Computed values

When beta-GaSe [P63/mmc, No. 194] (+1% uniaxial strain along [0001]) is calculated with HSE06+D3, the atomic volume is 25.3 Å³ per atom. Experiment gives unstrained GaSe (P63/mmc) a volume of 24.24 Å³/atom (diffraction).

We ran evGW0@r²SCAN on rhombohedral RbCuF6 [R-3, No. 148] and found that its calculated minimum direct band gap is 4.990 eV.

We ran SOGGA on tetragonal Co2MnGa [P4/mmm, No. 123] (P4/mmm order with 33% unlike pairs) (remark: doubtful: it includes the strain energy of another functional's geometry) and found that its ΔE relative to the Fm-3m configuration is 82.80 meV per atom.

When Cd2BiSbO6 [R-3] is calculated with DFT-r2SCAN, the CBM effective mass is 0.75 mₑ.